{"compound": "intermetallic Mn4CoPtNi4", "space_group": "No. 83", "method": "GGA-PBEsol", "remark": "not the ground state", "volume per atom [A^3/atom]": 12}
{"compound": "SrSbO3", "space_group": "No. 12", "method": "r²SCAN", "volume per atom [A^3/atom]": 14}
{"compound": "Ca2Ti2O5", "space_group": "Pmmm", "method": "GGA-PBEsol", "remark": "doubtful: it relaxed to a cell whose proportions differ from the given one's by over 8%", "volume per atom [A^3/atom]": 12}
{"compound": "intermetallic Ti2W5", "space_group": "No. 69", "system": "ε_biax = -0.75% in the (001) plane", "method": "GGA-PBEsol", "volume per atom [A^3/atom]": 16}
{"compound": "GeH4", "space_group": "C2/c", "method": "r2SCAN+rVV10", "volume per atom [A^3/atom]": 12}
{"compound": "zinc hafnium oxide (ZnHfO3)", "space_group": "No. 148", "method": "GGA-PBEsol", "volume per atom [A^3/atom]": 11}
{"compound": "intermetallic TaRh", "space_group": "No. 65", "method": "PET-MAD-S 1.6 (machine-learned potential)", "volume per atom [A^3/atom]": 16}
{"compound": "intermetallic ZrHf4Co", "space_group": "No. 123", "system": "-1.2% strain applied along the [001] axis", "method": "r²SCAN", "volume per atom [A^3/atom]": 20}
{"compound": "nickel cobalt germanide (NiCo6Ge)", "space_group": "No. 187", "system": "ε_biax = +0.75% in the (0001) plane", "method": "SevenNet-l3i5 (machine-learned potential)", "volume per atom [A^3/atom]": 11}
{"compound": "barium silver phosphide (BaAg2P2)", "space_group": "No. 139", "method": "GGA-PBEsol", "volume per atom [A^3/atom]": 20}
{"compound": "intermetallic La4Pt3Zn", "space_group": "No. 25", "method": "PET-OMat-S (machine-learned potential)", "volume per atom [A^3/atom]": 26}
{"compound": "GaZnPdIr2FeTi2", "space_group": "No. 24", "system": "+2.4% strain applied along the [100] axis", "method": "r²SCAN", "remark": "doubtful", "volume per atom [A^3/atom]": 14}
{"compound": "Co2Ni2SnSi", "space_group": "Pmc21", "method": "GGA-PBEsol", "volume per atom [A^3/atom]": 12}
{"compound": "HfSi3C2Ge2", "space_group": "No. 115", "method": "SevenNet-l3i5 (machine-learned potential)", "volume per atom [A^3/atom]": 16}
{"compound": "YSn3", "space_group": "P4/mmm", "method": "HSE", "volume per atom [A^3/atom]": 26}
{"compound": "intermetallic TiPd7", "space_group": "No. 225", "system": "P = 3 GPa", "method": "LAK", "volume per atom [A^3/atom]": 16}
{"compound": "NaZnCoH6", "space_group": "P312", "method": "SevenNet-0+D3(BJ) (machine-learned potential)", "volume per atom [A^3/atom]": 9}
{"compound": "intermetallic Y3Ir2AgIn3", "space_group": "No. 189", "system": "P = 8 GPa", "method": "optB88-vdW", "volume per atom [A^3/atom]": 20}
{"compound": "yttrium nickel manganese germanide (Y2Ni3MnGe4)", "space_group": "No. 115", "system": "ε_biax = -0.8% in the (001) plane", "method": "r²SCAN", "volume per atom [A^3/atom]": 16}
{"compound": "Al2MgSe2S2", "space_group": "No. 5", "method": "MACE-MPA-0+D3(BJ) (machine-learned potential)", "volume per atom [A^3/atom]": 23}
{"compound": "SnSeO5", "space_group": "No. 15", "method": "CHGNet 0.3.0 (machine-learned potential)", "volume per atom [A^3/atom]": 15}
{"compound": "intermetallic Au4Cu3Li", "space_group": "No. 139", "method": "MACE-MPA-0 (machine-learned potential)", "volume per atom [A^3/atom]": 15}
{"compound": "Li5PO5", "space_group": "No. 12", "method": "MACE-MPA-0 (machine-learned potential)", "volume per atom [A^3/atom]": 8}
{"compound": "In2GaB2P4N", "space_group": "No. 44", "method": "PET-MAD-S 1.6 (machine-learned potential)", "volume per atom [A^3/atom]": 16}
{"compound": "intermetallic Ti4CoRh", "space_group": "No. 123", "method": "GGA-PBEsol", "volume per atom [A^3/atom]": 14}
{"compound": "SiI3At", "space_group": "No. 31", "system": "P = 4 GPa", "method": "r2SCAN+D3(BJ)", "volume per atom [A^3/atom]": 35}
{"compound": "lutetium nickel phosphide (LuNiP2)", "space_group": "No. 129", "method": "GGA-PBEsol", "volume per atom [A^3/atom]": 15}
{"compound": "Cu2AsCl", "space_group": "No. 156", "method": "r2SCAN+D3(BJ)", "volume per atom [A^3/atom]": 17}
{"compound": "TiCoGe", "space_group": "P-62m", "method": "r²SCAN", "remark": "doubtful: it relaxed to a cell whose proportions differ from the given one's by over 8%", "volume per atom [A^3/atom]": 14}
{"compound": "intermetallic V3Mo5", "space_group": "No. 123", "method": "r²SCAN", "volume per atom [A^3/atom]": 15}
{"compound": "indium nitride", "space_group": "No. 136", "method": "GGA-PBEsol", "volume per atom [A^3/atom]": 16, "experiment": "InN (P63mc): volume = 15.39 Å³/atom (diffraction)"}
{"compound": "Ga2SSeTe", "space_group": "No. 6", "method": "r2SCAN+D3(BJ)", "volume per atom [A^3/atom]": 25}